We ran r²SCAN+D4 on Ta2O3BrCl3 (space group C2/m) and found that its V/N is 23.0 Å^3/atom.
We ran r2SCAN meta-GGA on orthorhombic ReAlSi (space group Pnma) and found that its TDDFT reflectance at 58.4 nm is 38.4 %, its TDDFT reflectance at 30.4 nm is 0.33 %, its TD-DFT optical penetration depth δ_p at λ = 58.4 nm is 14.2 nm and its TD-DFT optical penetration depth δ_p at λ = 30.4 nm is 61.7 nm.
We ran the Bethe-Salpeter equation (on r²SCAN's bands) on rhombohedral Na₂YInO₄ (space group R-3m) and found that its BSE-calculated electron–hole binding energy of the lowest-lying spin-singlet exciton is 0.483 eV and its exciton singlet–triplet splitting is 82.5 meV.
We ran r²SCAN+rVV10 on rhombohedral KNaAl₂H₈ (space group R-3m) and found that its V/N is 13.2 Å^3/atom.
We ran r²SCAN+rVV10 on KAuI2 (space group I-42m) and found that its V/N is 37.8 Å^3/atom.
We ran r²SCAN+rVV10 on orthorhombic molybdenum(VI) oxide (space group Pmc2₁) and found that its formation energy from the elements is -2.07 eV atom⁻¹. When MoO3 (Pnma) is measured, the formation enthalpy is -737 kJ/mol.
When orthorhombic LiInTeI₂ (space group Pmmn) is calculated with r²SCAN+rVV10, the volumetric mass density is 5.14 g/cm^3 and the energy of cohesion is 2.72 eV atom⁻¹.
We ran r2SCAN meta-GGA on LaBeB (space group P-6m2) and found that its volumetric mass density is 5.32 g/cm^3, its ΔE vs. competing phases is 322 meV per atom, its energy of cohesion is 4.63 eV atom⁻¹ and its electronic DOS g(E_F) is 0.75 per eV per atom.
We ran r2SCAN meta-GGA on YRh3C (space group Pm-3m) and found that its volumetric mass density is 9.51 g/cm^3, its energy of cohesion is 6.16 eV atom⁻¹ and its electronic DOS g(E_F) is 0.09 per eV per atom.
We ran a learned potential, Reuss's bound at 300 K, on a structure that the potential relaxed and DFT didn't on cubic LiNi₃O₄ (space group Pm-3m) and found that its MLIP-predicted bulk modulus (Reuss average) at room temperature is 188.7 GPa.
When monoclinic Al(N₃)Cl₂ (space group C2/m) is calculated with r²SCAN+rVV10, the magnetic moment is 0.00 μ_B/atom.
We ran r²SCAN+rVV10 on trigonal HgScAsI₂ (space group P3m1) and found that its conduction-band effective mass is 0.87 m₀.
When rhombohedral rubidium germanium chloride (space group R3c) is calculated with r²SCAN, of the electrons alone, at long wavelengths, the birefringence is 0.091 and the refractive index is 1.823.
When 3C-silicon carbide (space group F-43m) is calculated with r2SCAN meta-GGA, the TD-DFT optical penetration depth δ_p at λ = 30.4 nm is 49.5 nm, the TD-DFT optical penetration depth δ_p at λ = 58.4 nm is 9.7 nm, the TDDFT reflectance at 30.4 nm is 0.80 % and the TDDFT reflectance at 58.4 nm is 44.9 %.
We ran r2SCAN meta-GGA on AuGa (space group P213) and found that its V/N is 19.0 Å^3/atom. Experimentally, AuGa (Pnma) has a volume of 17.14 Å³/atom (diffraction).
We ran r²SCAN+rVV10 on tetragonal bismuth chloride oxide and found that its formation energy from the elements is -1.50 eV atom⁻¹. When it is measured, the formation enthalpy is -87.7 kcal/mol, or -1.27 eV/atom (298 K).